DFT results

According to r2SCAN, rhombohedral NaTaN2 (R-3m) has a volume of 11.9 Å³/atom.

According to r²SCAN+D4, LaHg2 (P6/mmm) has a volume of 26.1 Å³/atom. In experiments on it, the volume is 25.83 Å³/atom (diffraction).

According to r²SCAN+rVV10, orthorhombic Cd4BeTe5 (Imm2) has a volume of 31.9 Å³/atom.

At the r2SCAN level, hexagonal CaRh2Si (P6_3/mmc) shows a volume of 16.7 Å³/atom.

According to r2SCAN, CaNi5As2 (Immm) has a volume of 13.9 Å³/atom.

According to r2SCAN, triclinic Hf7SnO16 (P1) has a volume of 11.6 Å³/atom.

At the r2SCAN level, LiNbO3-type lithium osmate (R3c) shows a volume of 9.8 Å³/atom.

According to r2SCAN, rhombohedral MgZnTi2O6 (R3) has a volume of 10.3 Å³/atom.